6H-RbNiF3: calculated and measured properties

Lattice constant a
- calculated, PBE+U: 5.924 Å
- expt.: 5.84 Å (diffraction)
- expt.: 5.843 Å (6H, powder, X-ray diffraction)

Curie temperature
- calculated, r2SCAN+U: 106 K
- expt.: 145 K (6H)
- expt.: 140 K (6H hexagonal perovskite)

Volume
- calculated, PBE+U: 14.68 Å³/atom
- calculated, r2SCAN+U: 14.12 Å³/atom
- expt.: 14.09 Å³/atom (diffraction)
- expt.: 14.10 Å³/atom (diffraction)